- Ta3Au (P4/mmm): DFT (LDA) volume 17.1 Å³ per atom; vs expt.: Ta3Au (Pm-3n): volume 17.78 Å³/atom (diffraction)
- Hf2Zr3TaCu2 (I4mm): DFT-PBEsol formation energy -0.02 eV per atom
- K2CaCdBi2 (P-4m2): DFT-PBEsol (remark: doubtful: the gap is so narrow that the bands may be inverted) electron effective mass 0.04 electron masses
- ScCdNi4 (F-43m, no. 216), uniaxially strained by +2% along [001]: r2SCAN+SOC volume 13.3 Å³ per atom
- MgZnS2 (R3m, no. 160): PET-OMAD-S+D3(BJ) (machine-learned potential) formation energy -1.17 eV per atom
- Pb2AlNbO6 (Fm-3m, no. 225), at the lattice parameters of Ba2AlNbO6: hybrid DFT (HSE06) mean distance to the nearest neighbour 2.142 Å, mean distance from the Pb site to its 12 nearest neighbours 2.811 Å
- Cd2HgZnTe4 (P3m1, no. 156): Stillinger-Weber (force field) shear modulus (Hill average) 18.61 GPa, Young's modulus (Hill average) 49.14 GPa, elastic constant C11 75.05 GPa, elastic constant C12 34.72 GPa, elastic constant C13 30.00 GPa, elastic constant C33 71.69 GPa
- MgZnO2 (I41/amd, no. 141), uniaxially strained by -0.8% along [001]: DFT (r2SCAN) lattice constant a 4.239 Å, lattice constant c 8.448 Å, density 5.325 g/cm³, mean distance to the nearest neighbour 2.087 Å, shortest distance from Mg to its first shell of neighbours 2.076 Å, longest distance from Mg to its first shell of neighbours 2.120 Å
- CoNiZn2 (P4/mmm): r2SCAN+rVV10 density of states within about 0.2 eV of the Fermi level 0.316 states/eV per atom, mean Fermi velocity 5.870 10⁵ m/s, spin polarisation near the Fermi level -9.64 %, largest spin moment on one atom 1.636 μB
- Mg2Cd4S3Se3 (P3m1), +1% biaxial strain in the (0001) plane: r2SCAN+D3(BJ)-ATM mean electronic relative permittivity 5.182, long-wavelength refractive index (mean over directions) 2.276
- HfTiGe2C4 (P3m1, no. 156): hybrid DFT (HSE06) (remark: doubtful) hole mass (harmonic mean over directions) 0.468 m_e
- HfTiS2Se2 (P-3m1): r2SCAN+rVV10 density of states within about 0.4 eV of the Fermi level 0.299 states/eV per atom
- CuAg (P-6m2, no. 187): DFT-PBEsol density of states within about 0.2 eV of the Fermi level 0.307 states/eV per atom, mean Fermi velocity 11.10 10⁵ m/s, shear modulus (Hill average) 41.87 GPa, Young's modulus (Hill average) 113.8 GPa, elastic constant C11 190.1 GPa, elastic constant C12 118.6 GPa
- CoCu5 (P2/m, no. 10): PBEsol+DMFT calculated band gap 0.00 eV
- Mn2InSn (P4/mmm, no. 123): rev-vdW-DF2 (remark: not the ground state) density of states within about 0.2 eV of the Fermi level 0.710 states/eV per atom, mean Fermi velocity 3.456 10⁵ m/s, spin polarisation near the Fermi level -17.03 %, largest spin moment on one atom 2.975 μB
- Sr5CaAg4Hg2 (C2/m), on the lattice of Sr5CaAg4Zn2: r2SCAN+SOC density of states within about 0.4 eV of the Fermi level 0.668 states/eV per atom